Formula & Space group & System & Method & Volume [Å³ per atom] & experiment \\
\hline
calcium gold germanide (Ca3AuGe3) & C2/m, No. 12 & - & DFT-r2SCAN & 23 & - \\
Tb4CoAg intermetallic & F-43m, No. 216 & - & DFT-r2SCAN & 24 & - \\
CdIn4Sb4S & R3m, No. 160 & - & r2SCAN+rVV10 & 33 & - \\
Ho2Hg intermetallic & I4/mmm, No. 139 & - & rev-vdW-DF2 & 27 & - \\
Sc3RhZn2 intermetallic & Cmmm, No. 65 & - & DFT-r2SCAN & 18 & - \\
zirconium nitride (Zr4N5) & I4/m, No. 87 & - & DFT-r2SCAN & 13 & - \\
Re4As6Se3 & R3m & - & DFT-r2SCAN & 19 & - \\
scandium osmium silicide (ScOsSi) & P-62m, No. 189 & non-spin-polarized & DFT-r2SCAN & 15 & - \\
Co8Pt3 intermetallic & C2/m, No. 12 & - & r2SCAN+rVV10 & 12 & - \\
barium titanium oxide (Ba2Ti6O13) & C2/m, No. 12 & - & r2SCAN+U & 13 & - \\
LiBaB3S6 & Cc, No. 9 & - & r2SCAN+rVV10 & 22 & volume = 22.00 Å³/atom (diffraction) \\
samarium palladium silicide (Sm2Pd3Si5) & Ibam, No. 72 & - & DFT-r2SCAN & 17 & - \\
La3Ir intermetallic & Pnma, No. 62 & - & DFT-r2SCAN & 32 & - \\
Hf3GeN2 & P63/mmc, No. 194 & - & DFT-r2SCAN & 14 & - \\
holmium cadmium sulfide (Ho4CdS7) & Cm, No. 8 & - & DFT-r2SCAN & 22 & - \\
Mg(SH)Cl & P63mc & - & r2SCAN+rVV10 & 19 & - \\